Calculated properties

Compound & Space group & Theory & Bulk modulus [GPa] & observed \\
\hline
hexagonal B1 Os3 Re1 & P6$_3$mc, hexagonal & DFT-r2SCAN & 400 & - \\
orthorhombic cobalt(III) oxide (Co$_2$O$_3$) & Fddd, orthorhombic & r2SCAN+U & 193 & - \\
scheelite-type rubidium perrhenate & - & r2SCAN+rVV10 & 27 & bulk modulus = 19.5 GPa (synchrotron powder XRD in a diamond-anvil cell) \\
orthorhombic Cd2 O4 Pb1 & Pbam, orthorhombic & DFT-r2SCAN & 137 & - \\